DFT results

compound & symmetry & case & measured & functional & remark & result \\
\hline
intermetallic Pd3FeZn2 & P4/mmm, tetragonal & - & - & HSEsol & - & net spin moment 0.60 μB/atom \\
Ga2InN2As & P3m1, trigonal & - & - & PBEsol & - & basal-plane ρλ 41.19 10⁻¹⁶ Ω m²; ρλ figure of merit for c-axis transport 146.6 10⁻¹⁶ Ω m²; Hill-averaged Poisson ratio 0.317; Vickers hardness (empirical model) 6.862 GPa; polycrystalline longitudinal sound velocity 5.273 km s⁻¹; transverse wave speed cT in a polycrystalline solid 2.730 km s⁻¹ \\
In4GaPAs4 & R3m, rhombohedral & (0001)-plane biaxial strain: +3% & - & HISS & - & calculated electronic band gap 0.64 eV \\
BeHg3S2Se2 & Fmm2, orthorhombic & (001) in-plane biaxial strain of +2%, no out-of-plane cell relaxation & - & PBEsol & - & E_strain 7.414 meV/atom; mean biaxial stress (tension positive) 2.418 GPa \\
Rb2ThPbSeS3 & Pm, monoclinic & - & - & r²SCAN & - & ΔHf -1.63 eV per atom \\
silver plumbite & C2/c, monoclinic & (010)-plane biaxial strain: -2.4% & unstrained Ag2PbO2 (C2/c): volume = 17.30 Å³/atom (diffraction) & PBEsol & - & V/N 16.8 Å3/atom \\
In5NP4 & R3m, rhombohedral & uniaxial ε_[0001] = +3%, ε⊥ = 0 & - & PBEsol & - & lowest optical phonon frequency at Γ (imaginary shown as negative) 37.74 cm^-1 \\
SrNiZnGe2 & I4mm & - & - & HSE06 & - & density of states N(E) averaged over approximately EF ± 0.2 eV 0.344 states/eV per atom \\
intermetallic Zn4Pd2GaAl & P-6m2, hexagonal & - & - & SevenNet-l3i5 (machine-learned potential) & - & VRH shear modulus G 20.76 GPa; Hill-averaged Young's modulus 58.69 GPa; elastic tensor component C11 150.2 GPa; elastic tensor component C12 115.0 GPa; elastic tensor component C13 73.99 GPa; elastic tensor component C33 193.9 GPa \\
BiTlSe3 (bismuth thallium selenide) & R3m, rhombohedral & - & - & rVV10 & - & V/N 28.9 Å3/atom \\
HgZnSn2Sb4 (mercury zinc tin antimonide) & I-4, tetragonal & - & - & PET-OMat-S (machine-learned potential) & - & ΔHf 0.00 eV per atom \\
intermetallic ScZr3 & P-6m2, hexagonal & - & - & PBEsol & without LO-TO splitting & highest-frequency Γ mode without LO–TO splitting 182 cm^-1 \\